DFT results

r²SCAN+U gives MnNiO6U (P312) a calculated band gap of 1.7 eV.
r²SCAN+U gives V2O3(OH) (Pm) a density of 4.36 g/cm³ and an energy above competing phases of 30 meV/atom.
r2SCAN meta-GGA predicts that BrK2LaS4 (I-42d) has a formation energy of -1.5 eV/atom.
r²SCAN+U gives LiO8V4 (C2/m) a formation energy of -2.4 eV/atom.
DFT (PBE) predicts that Fe3Ga (Pm-3n) has a density of 8.07 g/cm³, an energy above competing phases of 65 meV/atom, a cohesive energy of 4.40 eV/atom and a states at Fermi level of 0.52 per eV per atom.
r²SCAN+U+rVV10 predicts that CaO5V2 (Cmcm) has a largest atomic moment of 0.71 μB, a magnetisation of 0.00 T and a lead of parallel spins over the best other order of -7 meV per magnetic atom.
r2SCAN meta-GGA predicts that AgNaO2 (C2/c) has a density of 5.46 g/cm³, an energy above competing phases of 36 meV/atom and a cohesive energy of 3.16 eV/atom.
r²SCAN+rVV10 predicts that MgO6Pt3 (Cmmm) has a formation energy of -1.2 eV/atom.
r²SCAN+U+rVV10 gives GaMoO3 (C2/m) a formation energy of -2.1 eV/atom.
r²SCAN+U predicts that Ni3O6Te (P1) (remark: the magnetic order is undecided) has a largest atomic moment of 1.71 μB, a magnetisation of 0.11 T and a lead of parallel spins over the best other order of -6 meV per magnetic atom. In experiments on Ni3O6Te (R3), the ordered moment is 1.93 μB (for Ni, taken as equal on the three Ni sites, at 1.5 K, by neutron diffraction, on a powder).
r²SCAN+U predicts that O3-LiO2V has a density of 4.17 g/cm³ and an energy above competing phases of -38 meV/atom. Measurements on LiO2V (R-3m) find a density of 4.4 g/cm³.
r2SCAN meta-GGA gives F6GdY (P21/m) (remark: the magnetic order is undecided) a largest atomic moment of 6.89 μB, a magnetisation of 0.83 T and a lead of parallel spins over the best other order of 0.0 meV per magnetic atom.
r2SCAN meta-GGA predicts that Ca2IrSi2 (Immm) has a formation energy of -0.8 eV/atom.
r2SCAN meta-GGA gives Cu4LaSi2 (Cmmm) a bulk modulus of 118 GPa.
DFT (PBE) predicts that CeAgSb2 (P4/nmm) has a magnetic moment of 0.0 μB/atom. Experiment gives it a saturation moment per atom of 0.1 μB (tetragonal ZrCuSi2 type, single crystal, 2 K, SQUID magnetometry).
DFT (PBE) predicts that Au2Mg5P4 (P-42m) has a formation energy of -0.5 eV/atom.